First-principles data

Task: estimate the GGA-PBE result for CN2NbTa2 (space group Imm2) (biaxially strained by +2% in the (001) plane, cell otherwise fixed).
Answer: DOS within ~0.4 eV of E_F 0.246 states/eV per atom, energy difference ΔE with respect to the unstrained lattice 19.20 meV/atom and average in-plane stress (tensile positive) 12.63 GPa

Task: estimate the GGA-PBE result for InGaP2 (space group P3m1).
Answer: V/N 23.6 Å³/atom

Q: What does GGA-PBEsol give for cobaltous chromate (CoCrO4) (space group Cmcm)?
A: The magnetic moment is 0.11 μ_B/atom.

Task: estimate the MS2 result for diiron carbide (Fe2C) (space group Pnnm) (without spin polarization) (remark: doubtful: it includes the strain energy of another functional's geometry).
Answer: energy relative to the ferromagnetically initialized state 352.2 meV per Fe atom

Task: estimate the HSE06@PBE result for Al3As6Ga2In (space group P31m).
Answer: calculated lowest direct bandgap 1.501 eV

Task: estimate the LDA result for AgBr2F2Sb (space group P4mm) (-1% biaxial strain parallel to (001)) (remark: doubtful: it relaxed to a cell whose proportions differ from the given one's by over 8%).
Answer: V/N 18.1 Å³/atom

Q: What does GGA-PBEsol give for ordered Hf0.25Zr0.75N (space group C2/m) (uniaxial strain ∥ [100]: +1.2%)?
A: The unit cell dimension a is 13.98 Å, the lattice parameter b is 3.243 Å, the lattice constant c is 10.60 Å, the mass per unit volume is 8.974 g/cc, the average distance from each atom to its closest neighbor is 2.252 Å and the distance from hafnium to the closest atom in its first coordination shell is 2.231 Å.

As measured, Co2SiO4 (Pnma) has a formation enthalpy of -353 kcal/mol (single crystal, 298 K).
Task: estimate the rSCAN result for Co2SiO4 (space group Fd-3m) (remark: doubtful: it includes the strain energy of another functional's geometry).
Answer: formation energy -1.92 eV/atom

Task: estimate the MACE-MPA-0 (machine-learned potential) result for CrO2Pd (space group C2/m) (uniaxial strain ∥ [010]: +3%).
Answer: energy difference ΔE with respect to the unstrained lattice 5.686 meV/atom and uniaxial stress (+ tensile, − compressive) 5.106 GPa

Task: estimate the PET-OMat-S (machine-learned potential) result for HgPt (space group P4/mmm).
Answer: arithmetic mean of the Voigt and Reuss shear moduli 33.32 GPa, E_Hill 92.70 GPa, second-order elastic constant C11 196.0 GPa, second-order elastic constant C12 105.4 GPa, second-order elastic constant C13 123.9 GPa and second-order elastic constant C33 176.6 GPa

Q: What does r²SCAN give for O6PbSnTi2 (space group P4mm) (+0.75% biaxial strain parallel to (110))?
A: The harmonic mean of the directional hole effective masses is 0.528 m_e, the energy difference ΔE with respect to the unstrained lattice is 0.391 meV/atom and the average in-plane stress (tensile positive) is 0.921 GPa.

As measured, TiO2 (I41/amd) has a density of 3.79 g/cm³ (anatase, single crystal) and a = 3.784, c = 9.515 Å (anatase).
Q: What does GGA-PBEsol give for anatase titanium(IV) oxide (space group I4_1/amd)?
A: The mass per unit volume is 3.903 g/cc, the average distance from each atom to its closest neighbor is 1.929 Å, the unit cell dimension a is 3.773 Å, the lattice constant c is 9.551 Å and the mean distance d_avg of the 6 nearest atoms from the Ti site is 1.947 Å.